SrBaSSe [R3m] was studied in revM11, where its calculated band gap equals 7.7 eV.

CsRbMg2Sb2 [P4mm] was studied in DD-r²SCANH, where its calculated band gap equals 2.0 eV.

ordered Sc0.5Ga0.5N [P4/nmm] was studied in DFT-PBEsol, where its calculated band gap equals 0.3 eV.

Within RS-DDH, Zn2CdHgS3Se [Pm] (-1.2% biaxial strain in the (001) plane) is found to have a calculated band gap of 1.6 eV.

TiPt6Si4 [P-6m2] was studied in DFT-r2SCAN, where its calculated band gap equals 0.0 eV.

Within DFT-r2SCAN, Be2Hg2ZnS5 [I-4m2] (-3.6% uniaxial strain along [110]) is found to have a calculated band gap of 1.3 eV.

Within DFT-HSE06, C49 HfGe2 (+1.5% biaxial strain in the (001) plane, other dimensions held) is found to have a calculated band gap of 0.0 eV. Experimentally, unstrained HfGe2 (Cmcm) has a band gap of 0 eV (a metal, no gap).

TiRhCu [C2/c] was studied in HISS, where its calculated band gap equals 0.0 eV.

GeBi4Te7 [P-3m1] (-1.6% uniaxial strain along [11-20]) was studied in GLLB-SC, where its calculated band gap equals 1.1 eV. As measured, unstrained GeBi4Te7 (P-3m1) has a band gap of 0.22 eV (0 K, intrinsic conductivity against temperature).

Within DFT-HSE06, CsIrS2 [R3m] is found to have a calculated band gap of 2.4 eV.

NiY2GeO6 [R-3] was studied in DFT-PBEsol, where its calculated band gap equals 1.2 eV.

Ge2N2O [Cmc21] (+1% uniaxial strain along [010]) was studied in HISS, where its calculated band gap equals 5.4 eV.